1. ordered InTe0.5S0.5 (space group Pmn2_1): GGA-PBEsol lattice parameter a 4.177 Å, b 11.11 Å, c lattice constant 4.633 Å, D_calc 6.016 g cm⁻³, mean distance to the closest neighbouring atom 2.667 Å, min. internuclear distance 2.509 Å
2. WMo2Si6 (space group C222), (001) slab, 19.7 Å film: GGA-PBEsol specific surface energy 2.20 J/m²
3. AlGa5Se3S3, nanosheet: LDA (remark: doubtful) ionisation energy 5.59 eV
4. Ge2Si9C (space group P3m1), neutral antisite Si on the Ge sublattice (site 2 of 2), 48-atom cell, from the pure elements: r²SCAN (remark: doubtful: it includes the strain energy of another functional's geometry) ΔE_f -0.11 eV
5. LiIO3 (space group P3), Sn substituting for I, 1 in 6: LDA (remark: doubtful: it includes the strain energy of another functional's geometry) substitutional energy -1.86 eV
6. Ir2P (space group Fm-3m), (111) surface, 9.7 Å film: GGA-PBE theoretical band-gap energy 0.00 eV
7. Pt3TeSe5 (space group P3m1), P-for-Se substitution (site 3 of 5), 20% P: r2SCAN+D3(BJ) (remark: doubtful) c lattice constant 15.36 Å
8. WMoS2Se2 (space group P-6m2), neutral Mo vacancy, under -1.5% of biaxial strain in the (0001) plane (on the ordered crystal's own axes), 24-atom cell, from the pure elements: MACE-MPA-0+D3(BJ) (machine-learned potential) ΔE_f 3.79 eV
9. hexagonal YPdAl (space group P-62m): GGA-PBE heat of formation -0.88 eV atom⁻¹
10. tantala (space group Cmmm), (010) slab, 13.0 Å film: SevenNet-l3i5 (machine-learned potential) specific surface energy 0.66 J/m²
11. RhNiAs (space group P4/nmm), (100) surface, 3.6 Å film: GGA-PBEsol specific surface energy 1.65 J/m²
12. ScInO3 (space group R32): GGA-PBEsol effective mass of electrons 0.33 mₑ
13. zinc-blende indium antimonide, (110) slab, 11.5 Å film: GGA-PBE (remark: doubtful: it includes the strain energy of another functional's geometry) specific surface energy 0.35 J/m²
14. ordered GaSe0.5S0.5 (space group P3m1): HSE06@PBE theoretical band-gap energy 1.95 eV
15. Hf2CO (space group R-3m), neutral missing O atom, 28-atom cell: GGA-PBE electronic density of states near the Fermi level (within about 0.4 eV) 0.294 states/eV per atom
16. layered perovskite Sr2VO4: GGA-PBE cell volume per atom 13.4 Å³/atom [observed: volume = 13.22 Å³/atom (diffraction)]
17. hcp Li (space group P63/mmc), Cd substituting for Li, 1 in 48: GGA-PBEsol lattice parameter a 3.059 Å, c lattice constant 4.968 Å, mean distance between the dopant and its 12 nearest neighbours 2.970 Å, volume change per atom -1.324 %
18. ordered Mg0.8Cd0.2S (space group I-4m2), (100) slab, 6.0 Å film: HSE03 ionisation energy 6.51 eV
19. IrNi2Au (space group Pmmm), (110) slab, 8.7 Å film: GGA-PBE mean distance to the closest neighbouring atom 2.558 Å, slab thickness d between the centres of the outermost atoms 6.839 Å, min. internuclear distance 2.461 Å
20. GePtS2Se2, Sb substituting for Se in a sheet, 1 in 12: PET-OMat-S (machine-learned potential) substitutional energy 0.92 eV
21. Mo3Se2STe3, nanosheet: WC (remark: doubtful: it includes the strain energy of another functional's geometry) mixing energy relative to isostructural MoSTe and MoSeTe sheets 3.366 meV atom⁻¹
22. TiCoNi2Al2 (space group Amm2): LDA (remark: doubtful: it includes the strain energy of another functional's geometry) heat of formation -0.61 eV atom⁻¹
23. ordered Zr0.5Ti0.5O2 (space group Pmc2_1): GGA-PBE theoretical band-gap energy 2.82 eV [observed: Zr0.5Ti0.5O2 (alloy, Pbcn): band gap = 3.65 eV (diffuse reflectance at room temperature)]
24. 1T-tin disulfide: HSE06@PBE theoretical band-gap energy 2.05 eV [observed: band gap = 2.1 eV (berndtite)]